Simulation summary

LiIn7 (space group P-6m2, hexagonal) | MACE-MPA-0 (machine-learned potential) | mean atomic volume: 25.9 Å³ per atom
Al2B3P5 (space group R3m, rhombohedral) | PET-OMat-S (machine-learned potential) | mean atomic volume: 15.1 Å³ per atom
Mg5S2Se2Te (space group I-4m2) | DFT (PBE) | mean atomic volume: 26.6 Å³ per atom
ordered In0.5Ga0.5Sb (space group P3m1, trigonal) | PET-OMat-S (machine-learned potential) | mean atomic volume: 33.4 Å³ per atom
lanthanum aluminum oxide (space group Imma, orthorhombic), under 2 GPa | SevenNet-0 (machine-learned potential) | mean atomic volume: 11.0 Å³ per atom; vs measured: LaAlO3 (Pm-3m) at ambient pressure: volume 11.08 Å³/atom (diffraction)
LaYAl2O6 (space group R32, rhombohedral), +1.2% (0001) biaxial strain | DFT (PBEsol) | mean atomic volume: 10.6 Å³ per atom
ZnGe2HfO5 (space group P3m1, trigonal) | DFT-LDA | mean atomic volume: 13.7 Å³ per atom
gray selenium (Se) | PBE+D3 | mean atomic volume: 25.9 Å³ per atom; vs measured: volume 27.26 Å³/atom (diffraction)
Zn3GaAlO6 (space group R3m, rhombohedral) | DFT (PBEsol) | mean atomic volume: 10.9 Å³ per atom
Ti3IrSi4 (space group Pm) | DFT (PBEsol) | mean atomic volume: 14.1 Å³ per atom
niobia (space group Pmmn, orthorhombic), -1.2% (001) biaxial strain | DFT (PBE) | mean atomic volume: 14.1 Å³ per atom; vs measured: unstrained Nb2O5 (C2/c): volume 11.91 Å³/atom (diffraction)
ScB2N3 (space group Cmcm) | rev-vdW-DF2 | mean atomic volume: 9.2 Å³ per atom
ordered ZnSe0.5S0.5 (space group P-4m2, tetragonal) | SCAN | mean atomic volume: 20.9 Å³ per atom
ordered In0.5GaAl0.5O3 (space group R3, rhombohedral) | SevenNet-l3i5 (machine-learned potential) | mean atomic volume: 10.4 Å³ per atom
Ta2TiVC4 (space group C2/m), -1% uniaxial strain along [010] | DFT (PBEsol) | mean atomic volume: 10.1 Å³ per atom
NbVN2 (space group Imm2, orthorhombic) | MACE-MPA-0 (machine-learned potential) | mean atomic volume: 10.0 Å³ per atom